tetragonal HfPt<sub>6</sub>Ga in #123 by GGA-PBEsol (remark: without LO-TO splitting) -> highest zone-center phonon frequency 184 cm⁻¹
rhombohedral YPdAu<sub>4</sub> in #160 by r²SCAN (remark: without LO-TO splitting) -> highest zone-center phonon frequency 250 cm⁻¹
HfIr7 in Fm-3m by MACE-MPA-0 (machine-learned potential) (remark: without LO-TO splitting) -> highest zone-center phonon frequency 174 cm⁻¹
Ba2YZrO6 in C2/m, +1.2% biaxial strain in the (001) plane by GGA-PBEsol (remark: without LO-TO splitting) -> highest zone-center phonon frequency 702 cm⁻¹
orthorhombic BeCd<sub>3</sub>SeTe<sub>3</sub> in #25 by GGA-PBEsol (remark: without LO-TO splitting) -> highest zone-center phonon frequency 421 cm⁻¹
hexagonal ordered W<sub>0.25</sub>Mo<sub>0.75</sub>C in #187 by GGA-PBEsol (remark: without LO-TO splitting) -> highest zone-center phonon frequency 695 cm⁻¹
trigonal KRhTe<sub>2</sub> in #164 by PET-OMat-S (machine-learned potential) (remark: without LO-TO splitting) -> highest zone-center phonon frequency 190 cm⁻¹
monoclinic HfO<sub>2</sub> by GGA-PBEsol (remark: without LO-TO splitting) -> highest zone-center phonon frequency 756 cm⁻¹ [observed: highest zone-centre phonon = 773 cm⁻¹ (Raman scattering)]